Computed values

crystal & space group & system & theory & remark & bulk modulus [GPa] & lab value \\
\hline
TiSnS3Se & #156 & - & LDA & - & 43 & - \\
MoWAl & I4mm & - & PET-OMat-S (machine-learned potential) & - & 191 & - \\
ordered Sn0.5Ge0.5Te & #6 & - & LDA & - & 39 & - \\
In4AlP4As & #8 & - & SevenNet-0 (machine-learned potential) & - & 59 & - \\
L12 Ni3Fe & Pm-3m & - & SevenNet-0 (machine-learned potential) & - & 174 & - \\
ZrTi5N6 & #12 & - & GFN1-xTB (tight binding) & - & 233 & - \\
CsKH6GeO6 & R3 & - & SevenNet-0 (machine-learned potential) & - & 24 & - \\
ZrTaSi2 & #166 & - & PBE & - & 135 & - \\
FePtNi6 & #123 & - & SevenNet-0 (machine-learned potential) & - & 211 & - \\
ordered GaP0.5Sb0.5 & #115 & same cell size and shape as Ga2AsSb & PET-OMAD-S (machine-learned potential) & - & 44 & - \\
Sn3SSeTe & #156 & - & PET-MAD-S 1.6 (machine-learned potential) & - & 30 & - \\
trigonal Te & P3121 & - & SevenNet-l3i5 (machine-learned potential) & - & 25 & bulk modulus 24 GPa \\
CdS & #186 & same cell size and shape as CdSe & r2SCAN & - & 32 & unstrained CdS (P63mc): bulk modulus 61.5 GPa \\
Al3As2P & #156 & - & r2SCAN & - & 81 & - \\
ThCoSn4 & #63 & - & PBEsol & doubtful: it relaxed to a cell whose proportions differ from the given one's by over 8% & 89 & - \\
hcp Rh & #194 & - & PBE & - & 252 & Rh (Fm-3m): bulk modulus 251 GPa (powder, 295 K, X-ray diffraction in a diamond anvil cell) \\
Ga4Al3As7 & #8 & ordered, space group Cm, 48% unlike pairs & MACE-MPA-0 (machine-learned potential) & - & 73 & - \\
Ga4AlSbAs4 & #119 & - & GFN1-xTB (tight binding) & - & 58 & - \\
rock-salt YAs & #225 & - & PBEsol & - & 83 & - \\
ordered Sc0.6In0.4N & #139 & - & PET-OMAD-S (machine-learned potential) & - & 188 & - \\
cubic perovskite CaSnO3 & Pm-3m & - & optB88-vdW & - & 140 & CaSnO3 (Pnma): bulk modulus 163 GPa \\
In2Ga2AlAs5 & R3m & - & PET-MAD-S 1.6 (machine-learned potential) & - & 60 & - \\
YSc4N5 & #12 & - & PET-OMat-S (machine-learned potential) & - & 182 & - \\
Sn2PbSi & R3m & - & PET-OMAD-S (machine-learned potential) & - & 42 & - \\